First-principles data

Crystal; Symmetry; Method; Result; experiment
Ca2SnGeTe4; R3m; r²SCAN+rVV10; net magnetic moment 0.00 μB/atom; -
Mn2InSbO6; R3; r²SCAN+U; "largest atomic moment 4.22 μB; magnetisation 0.00 T; lead of parallel spins over the best other order -11.7 meV per magnetic atom"; Mn2InSbO6 (alloy, R3): ordered moment = 3.2 μB (for Mn, 2 K, neutron powder diffraction)
Rb3VSe4; Pnma; r²SCAN+rVV10; bulk modulus 19 GPa; -
Rb4AsBr3; P21; r²SCAN+rVV10; "shear modulus 7 GPa; Young's modulus 17 GPa"; -